{"compound": "Cd3SSe2", "space_group": "P-3m1", "method": "r2SCAN+D4", "remark": "doubtful: the gap is so narrow that the bands may be crossed or inverted", "calculated smallest direct gap [eV]": 0.742}
{"compound": "cubic PbTiO3", "space_group": "Pm-3m", "method": "DFT (PBE)", "calculated smallest direct gap [eV]": 1.552}
{"compound": "HgZnSiSe2S2", "space_group": "P-4", "system": "(110) in-plane biaxial strain of +3%", "method": "PBE0", "calculated smallest direct gap [eV]": 2.829}
{"compound": "CdHgZn2S4", "space_group": "P3m1", "system": "at 4 GPa", "method": "HSE06@PBE", "calculated smallest direct gap [eV]": 1.726}
{"compound": "Ce2SnSiO8", "space_group": "I-4m2", "system": "(110) in-plane biaxial strain of -1%", "method": "PBE0", "calculated smallest direct gap [eV]": 3.735}
{"compound": "InGaS2", "space_group": "P-6m2", "method": "HSE03", "calculated smallest direct gap [eV]": 1.733}
{"compound": "Mg2SeTe", "space_group": "R3m", "method": "PBEsol+D3(BJ)", "calculated smallest direct gap [eV]": 1.652}
{"compound": "Al3GaO6", "space_group": "Cm", "system": "+4.5% biaxial strain in the (010) plane, other dimensions held", "method": "DFT (PBE)", "calculated smallest direct gap [eV]": 3.189, "experimental value": "Al3GaO6 (alloy, R-3c): band gap 7.88 eV (film, XPS energy-loss onset)"}
{"compound": "WMoS3Se", "space_group": "R3m", "system": "(0001) in-plane biaxial strain of +1.5%", "method": "GFN1-xTB (tight binding)", "calculated smallest direct gap [eV]": 0.481}
{"compound": "Pb4SSe2Te", "space_group": "C2/m", "system": "+2% uniaxial strain along [010]", "method": "hybrid DFT (HSE06)", "calculated smallest direct gap [eV]": 0.823}
{"compound": "Li3NbS4", "space_group": "P-43m", "system": "+2.25% (001) biaxial strain, out-of-plane dimension fixed", "method": "GW (G₀W₀@PBE)", "calculated smallest direct gap [eV]": 5.403}
{"compound": "Hf2ZrTiO8", "space_group": "P-42m", "system": "(001) in-plane biaxial strain of -1.2%", "method": "RPBE", "calculated smallest direct gap [eV]": 3.498}
{"compound": "InAl5N6", "space_group": "R3", "method": "HSE06@PBE", "calculated smallest direct gap [eV]": 4.045}
{"compound": "GeSi4C5", "space_group": "Cm", "system": "+3% strain along [010], no Poisson relaxation", "method": "HSE06@PBE", "calculated smallest direct gap [eV]": 2.971}
{"compound": "NaLaZr2O6", "space_group": "Imm2", "method": "DFT (r2SCAN)", "calculated smallest direct gap [eV]": 4.363}
{"compound": "zinc-blende boron phosphide", "space_group": "F-43m", "method": "WC", "calculated smallest direct gap [eV]": 3.418, "experimental value": "BP (F-43m): smallest direct gap 4.25 eV (film, photo- and electroreflectance)"}
{"compound": "cesium silver indium chloride double perovskite", "space_group": "Fm-3m", "method": "DFT (LDA)", "calculated smallest direct gap [eV]": 0.642}
{"compound": "Na2H2SbCl", "space_group": "Pm", "system": "pressure: 1 GPa", "method": "HSE06@PBE", "calculated smallest direct gap [eV]": 1.587}
{"compound": "Ga4B3P7", "space_group": "Cm", "system": "+3% [001] uniaxial strain", "method": "DFT (PBEsol)", "calculated smallest direct gap [eV]": 0.674}
{"compound": "Ga3AlN4", "space_group": "P3m1", "system": "-2.25% [0001] uniaxial strain", "method": "HSE06@PBE", "calculated smallest direct gap [eV]": 3.538, "experimental value": "Ga3AlN4 (alloy, P63mc): band gap 3.95 eV (film, 106 nm, 300 K, spectroscopic ellipsometry)"}
{"compound": "B6P5N", "space_group": "Cm", "method": "DFT (r2SCAN)", "calculated smallest direct gap [eV]": 2.096}
{"compound": "GeSe (germanium monoselenide)", "system": "2D form, uniaxially strained in-plane by -1.6%, normal to a shortest lattice vector", "method": "HSE06@PBE", "calculated smallest direct gap [eV]": 3.108}
{"compound": "Si2GeN4", "space_group": "P1", "system": "-0.5% [010] uniaxial strain", "method": "GFN1-xTB (tight binding)", "calculated smallest direct gap [eV]": 3.870}
{"compound": "In3AlP3As", "space_group": "P3m1", "method": "GW (G₀W₀@PBE)", "calculated smallest direct gap [eV]": 1.225}